monoclinic Pb3GeO5 (space group P2_1, monoclinic) was studied in r2SCAN, where its mean atomic volume equals 17 A^3/atom. As measured, it has a volume of 16.69 Å³/atom (diffraction).
Within r2SCAN+rVV10, trigonal BiCaFrCl6 (space group P312, trigonal) is found to have a n(Bi 6s) per atom summed over filled states of 2.0, a mean energy of the filled bismuth 6s states measured from the valence band edge of -8.59 eV, a n(Bi 6p) per atom summed over filled states of 1.8, a n(Cl 3p) per atom summed over filled states of 5.6 and a mean energy of the filled chlorine 3p states measured from the valence band edge of -1.44 eV.
triclinic C18H16O3 (space group P-1, triclinic) was studied in r2SCAN+rVV10, where its mean atomic volume equals 9 A^3/atom.
Within r2SCAN+U, MgTi3V5O16 (space group P1) is found to have an effective mass of electrons of 3.60 m_0.
orthorhombic GaNi2La (space group Pmma, orthorhombic) was studied in r2SCAN, where its plasma energy ħω_p equals 3.53 eV, its rms Fermi velocity ⟨v_F²⟩^(1/2) equals 4.11 ×10⁵ m/s, its bulk resistivity × electron mean free path equals 17.5 ×10⁻¹⁶ Ω m², its lowest plasma frequency ω_p equals 3.16 eV, its ħω_p (max) equals 3.73 eV and its ρ × λ (best axis) equals 15.6 ×10⁻¹⁶ Ω m².
Within r2SCAN+rVV10, orthorhombic UMnTe3 (space group Cmcm, orthorhombic) is found to have a centroid of the occupied Te 5s PDOS (E_F = 0) of -11.13 eV, a n(Te 5p) per atom summed over filled states of 4.5 and a centroid of the occupied Te 5p PDOS (E_F = 0) of -2.77 eV.
Within r2SCAN, orthorhombic Ru2Er3Ge3 (space group Cmcm, orthorhombic) is found to have a shortest Ru–Ge distance of 2.42 angstrom and a shortest Er–Ge distance of 2.91 angstrom.
Within r2SCAN, tetragonal Al2IrNb (space group P4/mmm, tetragonal) is found to have a Nb 4d partial density of states at the Fermi level per eV per Nb atom of 0.62, an Ir 5d partial density of states at the Fermi level per eV per Ir atom of 0.15 and an Al 3p partial density of states at the Fermi level per eV per Al atom of 0.086.
Within r2SCAN, yavapaiite-type BaTiP2O8 is found to have a shear modulus G of 45.7 GPa, a modulus of elasticity of 113 GPa, a Poisson coefficient of 0.23, a volumetric mass density of 3.74 g/cm3, an incompressibility K of 60.5 GPa and an A_U of 0.89.
hexagonal In3CuNi2Mg3 (space group P-62m, hexagonal) was studied in r2SCAN, where its average volume of magnesium atoms by Bader partitioning equals 6.0 Å3, its average volume of nickel atoms by Bader partitioning equals 18.9 Å3, its average volume of copper atoms by Bader partitioning equals 24.4 Å3 and its average volume of indium atoms by Bader partitioning equals 24.1 Å3.
Within r2SCAN, tetragonal AlAgLa2 (space group P4/mmm, tetragonal) (remark: metallic, and in good metals electrons carry most of the heat) is found to have a Pugh's ratio B/G of 2.10, a longitudinal speed of sound of 3.68 km/s, a transverse acoustic velocity of 1.99 km/s, a mean sound speed of 2.22 km/s, a Debye temperature of 218 K and a κ_min of 0.47 W/(m K).
tetragonal AuRh2Y3 (space group P4/mmm, tetragonal) was studied in r2SCAN, where its shortest Y–Rh distance equals 2.96 angstrom and its shortest Y–Au distance equals 3.10 angstrom.